[r2SCAN+rVV10] cadmium aluminum lead arsenide (CdAl3PbAs5) [P1, triclinic]: mean atomic volume = 25.1 A^3/atom
[r²SCAN] BiBO3 [P212121]: mean atomic volume = 13.0 A^3/atom; vs expt.: BiBO3 (P21/c): volume 13.07 Å³/atom (diffraction)
[HSE06] calcium pyroarsenate (Ca2As2O7) [Fd-3m, cubic]: net magnetization = 0.00 Bohr magnetons per atom
[HSE06] BaYHO2 [P4/mmm]: calculated minimum direct band gap = 4.13 eV, bandgap calculated with spin–orbit coupling (SOC) = 3.82 eV
[r²SCAN] calcium aluminum germanide (Ca3AlGe2) [Pnma, orthorhombic]: crystallographic density Dx = 3.12 g cm⁻³, signed distance to the hull of all other phases (positive above) = 40 meV atom⁻¹, atomization energy per atom = 3.55 eV atom⁻¹, D(EF) = 0.29 per eV per atom
[r2SCAN+rVV10] Mg8InBi6 intermetallic [R-3, rhombohedral], (11-23)-oriented surface: electron work function = 3.98 eV
[r²SCAN] Ba2Sc7Hf2In3C3O2 [P4mm]: formation energy from the elements = -1.20 eV atom⁻¹
[r²SCAN] ZrAgZn intermetallic [P63/mmc, hexagonal], (11-20)-oriented surface: electron work function = 4.51 eV
[r²SCAN] BaZrTi5O3N5 [I4/mmm]: formation energy from the elements = -2.43 eV atom⁻¹
[r2SCANh] holmium copper oxide (HoCuO2) [P21/c, monoclinic] (remark: 4f moments left out): net magnetization = 0.00 Bohr magnetons per atom
[r²SCAN] barium silver chromium nitride (Ba3AgCrN3) [P63/m, hexagonal]: crystallographic density Dx = 5.41 g cm⁻³, signed distance to the hull of all other phases (positive above) = 66 meV atom⁻¹, atomization energy per atom = 4.15 eV atom⁻¹, D(EF) = 0.31 per eV per atom
[r²SCAN] Ta2TcB2 [Cmmm]: mean atomic volume = 11.8 A^3/atom
[r2SCAN+U] calcium vanadium oxide (Ca5V2O10) [P21/c, monoclinic], (1 1 -1)-oriented surface: surface energy γ = 0.73 J/m2
[the study of doping limits (r2SCAN, against HSE06's band edges)] Li2SiTe3 [Cmc21, orthorhombic]: n-type dopability limit below the conduction-band minimum (CBM) = 0.58 eV
[PBEsol] TaNi2Be [P63/mmc]: formation energy from the elements = -0.32 eV atom⁻¹
[r2SCAN+rVV10] orthorhombic perovskite strontium hafnate [Pnma, orthorhombic]: mean atomic volume = 13.5 A^3/atom
[r²SCAN] Sc3Hf2Ga3 intermetallic [P63/mcm, hexagonal], (10-10)-oriented surface (remark: on the Sc side of (10−10), C next to Sc, H to Hf and Sc): r2SCAN energy of CH4 fragments coadsorbed on neighboring sites = -1.46 eV
[r2SCAN+D4] 2H-LaBr2 [P63/mmc]: mean atomic volume = 34.5 A^3/atom; vs expt.: volume 33.71 Å³/atom (diffraction)
[r2SCAN+rVV10] InHf2GeTe2 [P63/mmc]: crystallographic density Dx = 8.73 g cm⁻³, signed distance to the hull of all other phases (positive above) = 39 meV atom⁻¹, atomization energy per atom = 4.88 eV atom⁻¹, D(EF) = 0.29 per eV per atom
[r²SCAN] cesium lanthanum iridium silicide (CsLa2Ir2Si7) [Cmcm, orthorhombic]: mean atomic volume = 21.0 A^3/atom
[r²SCAN] scandium oxyorthosilicate (Sc2SiO5) [P-1, triclinic], (1 0 0)-oriented surface: surface energy γ = 1.08 J/m2
[r²SCAN] hafnium mercury carbide (Hf3Hg4C2) [P-3m1, trigonal]: mean atomic volume = 18.3 A^3/atom
[r²SCAN] VNi5Zn2 intermetallic [I4/mmm, tetragonal]: mean atomic volume = 11.2 A^3/atom
[r²SCAN] CsRh4Ge2As [P4/nmm]: formation energy from the elements = -0.53 eV atom⁻¹